Computed values

B2 W₀.₅Mo₀.₅ [Pm3̄m]
functional: DFT-PBEsol
volume: 15.5 Å3/atom

Cd3Cu3P4 [P-42m], at 2 GPa
functional: PET-OMAD-S (machine-learned potential)
volume: 18.3 Å3/atom

VFeLiF₆ [P4₂nm]
functional: PBE+U
volume: 11.9 Å3/atom

NaFeO2 [C2/m], +2.4% biaxial strain in the (100) plane
functional: DFT-PBE
volume: 11.2 Å3/atom
observed: unstrained NaFeO2 (Pna21): volume = 13.60 Å³/atom (diffraction)

Ti₂SrBaO₆ [Fm3̄m], +3% biaxial strain in the (001) plane
functional: DFT (LDA)
volume: 12.5 Å3/atom

ellisite (Tl₃AsS₃)
functional: PET-OMAD-S (machine-learned potential)
volume: 25.6 Å3/atom
observed: volume = 26.41 Å³/atom (diffraction)

Ti₂CoMgO₆ [R3]
functional: PET-OMat-S (machine-learned potential)
volume: 10.6 Å3/atom

Ni₂EuAs₂ [I4/mmm], +1.6% biaxial strain in the (001) plane
functional: SevenNet-l3i5 (machine-learned potential)
volume: 17.4 Å3/atom